At the r2SCAN level, CoP2 (Pa-3) shows a volume of 13.2 Å³/atom. At the r2SCAN+U level, CaCoLaO₆Ru (P2₁) shows a volume of 12.0 Å³/atom. According to r2SCAN+rVV10, Sc₂Se₆SiSn (C2/c) has a volume of 27.1 Å³/atom. In the lab, B3Ru2 (P63/mmc) shows a volume of 9.36 Å³/atom (diffraction). At the revTPSS level, B₃Ru₂ (P6₃/mmc) shows a volume of 9.2 Å³/atom. According to r2SCAN+rVV10, Bi₃Co₂Rh (P6₃/mcm) has a volume of 20.1 Å³/atom. At the r2SCAN+rVV10 level, O₂SeZn₃ (P6̄2m) shows a volume of 16.3 Å³/atom. At the r2SCAN+rVV10 level, Ni3P2 (I4/mmm) (no spin) shows a volume of 13.1 Å³/atom. According to r2SCAN+U, IrMn₂O₆ (P2₁/c) has a volume of 9.8 Å³/atom.